Simulation summary

PBEsol gives Zn4IrMn (space group No. 71) (remark: not the ground state) a longitudinal wave velocity of the polycrystalline aggregate of 4.846 km/s, a transverse sound velocity v_t of the polycrystalline aggregate of 2.634 km/s and a θ_D from elastic constants of 368.4 K. Measurements on CO2 (Pa-3) at ambient pressure find a volume of 14.82 Å³/atom (150 K, diffraction). PBEsol+D3(BJ) predicts that CO2 (space group No. 136) (at p = 2 GPa) has an average volume per atom of 12.0 A^3/atom. HSE06 gives NiRuMoNb (space group No. 216) (remark: doubtful: it includes the strain energy of another functional's geometry) a ΔE_f of 0.15 eV/atom. r2SCAN gives hexagonal VSi2 (+2% strain along the [0001] axis, no transverse cell relaxation) a mean nearest-neighbour (NN) spacing of 2.509 Å, a shortest V–X distance (X in the first shell) of 2.525 Å and a longest V–X distance (X = first-shell neighbor) of 2.649 Å.